Calculated properties

With HSE06, we obtain for tetrarooseveltite (bismuth(III) arsenate) a calculated energy band gap of 4.37 eV.
With AM05, we obtain for PtNiSi2 (Pm, No. 6) (-0.8% biaxial strain in the (001) plane) a calculated energy band gap of 0.00 eV.
With PBEsol, we obtain for TaVPt8 (Cmmm, No. 65) (on the lattice of ZrTaPt8) a calculated energy band gap of 0.00 eV.
Calculations on AgHg2GaSe2S2 (P1) with B1WC yield a calculated energy band gap of 0.87 eV.
Calculations on CoCuAl (I4mm, No. 107) with HSE06 yield a calculated energy band gap of 0.00 eV.
With GW (G0W0 from r2SCAN), we obtain for Mg3HgZnS5 (R3m, No. 160) a calculated energy band gap of 2.45 eV.
With r2SCAN, we obtain for Sc4Ni6SiGe (P-3m1, No. 164) a calculated energy band gap of 0.00 eV.
Calculations on C9H6FeO8 (P-1, No. 2) (at 1.5 GPa) with LDA yield a calculated energy band gap of 2.21 eV.
Calculations on La6SbBi5 (C2/m, No. 12) (+1.5% uniaxial strain along [100], other dimensions held) with r2SCAN yield a calculated energy band gap of 0.00 eV.
Calculations on Al7PSb6 (I-4m2, No. 119) (+1.5% uniaxial strain along [100], other dimensions held) with r2SCAN yield a calculated energy band gap of 1.07 eV.
Calculations on In4NPAs2 (P3m1, No. 156) (at 2 GPa) with MVS yield a calculated energy band gap of 0.00 eV.
Calculations on PbCdTe2 (P4/mmm, No. 123) with HSE06 yield a calculated energy band gap of 0.00 eV.
With r2SCAN, we obtain for HfPSe (Immm, No. 71) a calculated energy band gap of 0.00 eV.
With HSE06, we obtain for CsKMoOF5 (Imm2, No. 44) (+2% biaxial strain in the (010) plane, other dimensions held) a calculated energy band gap of 3.41 eV.
Calculations on C6N6O3 (P21) (+2.25% biaxial strain in the (001) plane, other dimensions held) with HSE06+D3(BJ) yield a calculated energy band gap of 3.82 eV.
Calculations on NpAsS (P4/nmm, No. 129) (+1% biaxial strain in the (001) plane) with HISS yield a calculated energy band gap of 0.00 eV.
Calculations on Fe3Co4Ge2 (P-3m1, No. 164) with HSE06 yield a calculated energy band gap of 0.00 eV.
Calculations on Y2Ga4ScAlN8 (Amm2, No. 38) (-2% uniaxial strain along [001]) with DD-r2SCANH yield a calculated energy band gap of 2.90 eV.
Calculations on wurtzite gallium(III) phosphide (+1.12% shear strain between [1-100] and [11-20]) with HSE06 yield a calculated energy band gap of 2.12 eV. Experimentally, GaP (P63mc) has a band gap of 2.19 eV (nanostructure, film, 10 K, photoluminescence excitation).
With HSE06, we obtain for BaLiP (P63/mmc, No. 194) a calculated energy band gap of 1.64 eV.
With HSE06, we obtain for Sr3Zn (P4/mmm) (+3% biaxial strain in the (001) plane) a calculated energy band gap of 0.00 eV.
Calculations on BaSrLiRuO6 (F-43m, No. 216) with HSE06 yield a calculated energy band gap of 0.00 eV.
Calculations on In2GaAlN4 (Amm2, No. 38) (+0.5% uniaxial strain along [100]) with B3PW91 yield a calculated energy band gap of 2.18 eV.
With HSE06, we obtain for Ti2FeIr2PdZnGa (I212121, No. 24) a calculated energy band gap of 0.00 eV.
With evGW0@r2SCAN, we obtain for C18H10Cl2O2S2 (P-1) a calculated energy band gap of 3.15 eV. As measured, it has an optical gap of 2.08 eV (295 K, optical spectroscopy).
Calculations on Cd2Pb3O8 (C2/m) (on the lattice of Cd2Sn3O8) with SCAN+rVV10 yield a calculated energy band gap of 0.73 eV.
Calculations on InGa3S4 (R3m) with HSE06+D3 yield a calculated energy band gap of 2.27 eV.
With r2SCAN+rVV10, we obtain for D0a MoNi3 a calculated energy band gap of 0.00 eV.
With HSE06, we obtain for Zr5Co (Cmmm, No. 65) a calculated energy band gap of 0.00 eV.
With B1WC, we obtain for HfZr2S5Te (P1, No. 1) (P1 order with 67% unlike pairs) a calculated energy band gap of 1.46 eV.
Calculations on CsKTeSe (P3m1) (on the lattice of CsRbTeSe) with PBEsol+D3(BJ) yield a calculated energy band gap of 0.65 eV.
Calculations on BaAu2Si (R3m) with r2SCAN yield a calculated energy band gap of 0.00 eV.